DFT results

LDA run on TeI4 in I41/amd, ε_[001] = +0.75%, uniaxial finished: theoretical VBM–CBM gap = 1.30 eV
HSE06 run on Ba6Ni5O15 in R32 finished: theoretical VBM–CBM gap = 2.41 eV
PBEsol run on Gd2Cu2AlGa5 in Amm2 finished: theoretical VBM–CBM gap = 0.00 eV
vdW-DF-C09 run on ZrTaMo2S8 in Pmm2 finished: theoretical VBM–CBM gap = 0.00 eV
DD-r²SCANH run on Na2CdSnCl6 in R3 finished: theoretical VBM–CBM gap = 4.76 eV
HSE06 run on Al3Se2S in C2/m, ordered Immm structure finished: theoretical VBM–CBM gap = 0.00 eV
PBEsol+D3(BJ) run on ordered Mg0.5Hg0.25Zn0.25S in P3m1 finished: theoretical VBM–CBM gap = 1.02 eV
GFN1-xTB (tight binding) run on Ge7Si4C3 in R3m, +2.4% biaxial strain in the (0001) plane finished: theoretical VBM–CBM gap = 0.00 eV
LDA run on HfV2SSe5 in P3m1 finished: theoretical VBM–CBM gap = 0.00 eV
r²SCAN+SOC run on RhNiCu3Al5 in P4mm finished: theoretical VBM–CBM gap = 0.00 eV
GW (G₀W₀@HSE06) run on cotunnite (PbCl2) in Pnma, +0.75% shear strain between [010] and [100] finished: theoretical VBM–CBM gap = 5.67 eV; vs experiment: unstrained PbCl2 (orthorhombic, Pnma): band gap = 4.88 eV (298 K)
HSEsol run on β-WP2 finished: theoretical VBM–CBM gap = 0.00 eV; vs experiment: band gap = 0 eV (a metal, no gap)
LDA run on C2Cl4N3P in Cmcm, -0.75% isotropic strain within the (010) plane finished: theoretical VBM–CBM gap = 3.40 eV
PBEsol run on ordered Si0.75Ge0.25C in Amm2, at p = 12 GPa finished: theoretical VBM–CBM gap = 1.77 eV
LDA run on Cd6SnS3Se4 in Cm finished: theoretical VBM–CBM gap = 0.00 eV
PBEsol run on Li2Ti7Nb6O30 in P3 finished: theoretical VBM–CBM gap = 2.53 eV